How well do first-principles methods describe C30H12F6N2O2S4 (P-1)?

### Volume
| source | value | notes |
|---|---|---|
| r2SCAN+rVV10 | 11.06 Å³/atom | calculated |
| expt. | 11.50 Å³/atom | 93 K, diffraction |